Computed values

Crystal, Space group, System, Functional, Mean atomic volume [Å³ per atom], experimental value
Ag4 Al1 In1 Pt2, P-6m2, -, PET-OMAD-S (machine-learned potential), 17.7, -
Ba3 Mg1 Te4, Pm-3m, -, WC, 39.1, -
CsAlC2S6, R-3, -, PET-OMat-S (machine-learned potential), 25.0, -
S3 Te1 Zr4, Pmm2, -, r2SCAN meta-GGA, 19.5, -
B4 P1 Sb3, R3m, -, r2SCAN meta-GGA, 16.5, -
BN, F-43m, -, PET-OMat-S (machine-learned potential), 5.9, volume 5.91 Å³/atom (diffraction)
Te1 Zr5, Cmmm, under an applied pressure of 8 GPa, rMS-RPBEl, 20.8, -
LuCuSn, P63mc, -, MS0, 19.8, -
Cs2 O6 Te1 Ti1, Fm-3m, -, MACE-MPA-0 (machine-learned potential), 14.1, -
Br6 Cd1 Cs1 Sc1, P312, -, HSE06 hybrid DFT, 39.7, -
Ag1 Ba2 Zn3, R-3m, -, DFT (PBEsol), 24.0, -
N1 Na1 O2, Amm2, -, LAK, 12.3, N1 Na1 O2 (Imm2): volume 13.92 Å³/atom (diffraction)
Ga3 Ru2, I4/mmm, -0.75% uniaxial deformation along [100], r2SCAN meta-GGA, 13.7, -
Al3NPAs, Imm2, -1% uniaxial strain along [010], vdW-DF-C09, 17.4, -
Mg1 Pb2 Sn2 Te5, R3m, -, DFT-LDA, 30.3, -
Bi1 O5 Ta1, P4/n, -, optB88-vdW, 14.0, -
Mg2B, P-3m1, -, SCAN+rVV10, 15.7, -
Br3 Ca1 K1, R-3, -, DFT (PBEsol), 35.2, -
O2 Os1, Pa-3, -, DFT (PBEsol), 9.7, O2 Os1 (P42/mnm): volume 10.75 Å³/atom (diffraction)
zinc-blende CdSe, F-43m, -1% biaxial strain in the (110) plane, r2SCAN meta-GGA, 28.6, unstrained CdSe (P63mc): volume 28.05 Å³/atom (diffraction)
N1 Ni1 Sn3, Cmcm, -, HSE06 hybrid DFT, 17.2, -
Al2 As1 P1, R3m, -, DFT (PBEsol), 21.6, -
Ag2 Si1, R-3m, -, HSE06 hybrid DFT, 17.6, -
Ag1 As1 F6 Rb2, Fm-3m, -, r2SCAN+D3(BJ)-ATM, 17.2, -